Within PBEsol, cubic indium nitride (space group F4̄3m, no. 216) (+3% uniaxial strain along [110]) is found to have a volume of 16 Å³ per atom. Experimentally, unstrained InN (P63mc) has a volume of 15.39 Å³/atom (diffraction).
Within PBE, rock salt magnesium selenide (space group Fm3̄m, no. 225) is found to have a volume of 21 Å³ per atom.
Within PBE, trigonal GaIn₂As₃ (space group P3m1, no. 156) is found to have a volume of 28 Å³ per atom.
Within MACE-MPA-0 (machine-learned potential), cubic SnAgCu₂ (space group Fm3̄m, no. 225) (+0.75% biaxial strain in the (001) plane) is found to have a volume of 16 Å³ per atom.
Within PBE, monoclinic NiEr₃Si₃ (space group C2/m, no. 12) is found to have a volume of 19 Å³ per atom.
Within r2SCAN+SOC, tetragonal BiPdLaSb (space group P4/nmm, no. 129) is found to have a volume of 27 Å³ per atom.
orthorhombic FeHf₃Si₃ (space group Pnma, no. 62) was studied in PBE, where its volume equals 16 Å³ per atom.
tetragonal Co₉Nb₂Zr (space group I4/mmm, no. 139) was studied in PBE, where its volume equals 13 Å³ per atom.
Within MACE-MPA-0 (machine-learned potential), W4VN5 (space group I4/m) (at 1.5 GPa) is found to have a volume of 10 Å³ per atom.
Within PBE, SrCaAl2O6 (space group P4/mmm) (+1.5% uniaxial strain along [001]) is found to have a volume of 11 Å³ per atom.
Within rigid-ion Morse (force field), orthorhombic TiSnSi₂O₈ (space group Cmmm, no. 65) is found to have a volume of 10 Å³ per atom.
Within LDA, α-GeSe (space group Pnma) is found to have a volume of 22 Å³ per atom. When it is measured, the volume is 22.91 Å³/atom (diffraction).